Computed values

Compound, Symmetry, System, Theory, Remark, Result, experiment
FePt5, #123, spins up-up-down, r2SCAN, -, net magnetic moment 0.2 μB/atom, -
Ba2AuP, R3m, -, N12, doubtful, mean electronic relative permittivity 9.233; long-wavelength refractive index (mean over directions) 3.039, -
Ba2CaRuSe6, I4/m, -, r2SCAN, -, net magnetic moment 0.0 μB/atom, -
MgCd4S3Te2, #160, -1.5% uniaxial strain along [0001], HSE06, -, lattice constant a 4.349 Å; lattice constant c 52.52 Å; density 4.780 g/cm³; mean distance to the nearest neighbour 2.605 Å; shortest distance from S to its first shell of neighbours 2.530 Å; longest distance from S to its first shell of neighbours 2.610 Å, -
double perovskite Ba2FeMoO6, #225, -2.4% biaxial strain in the (110) plane, PBEsol, -, volume 12 Å³/atom, unstrained Ba2FeMoO6 (Fm-3m): volume 13.13 Å³/atom (diffraction)
Mo3Ag4Cu, #10, -, r2SCAN, -, formation energy 0.5 eV/atom, -
Mg2CdI6, #12, -, HSE06+D3, -, mean electron effective mass 0.73 m_e, -
Tl2ZnSnSe4, #121, -, r2SCAN, -, elastic constant C33 80.47 GPa; elastic constant C44 12.90 GPa; Poisson's ratio (Hill average) 0.284; longitudinal speed of sound in a polycrystal 2.681 km/s; transverse speed of sound in a polycrystal 1.472 km/s; elastic Debye temperature 161.8 K, -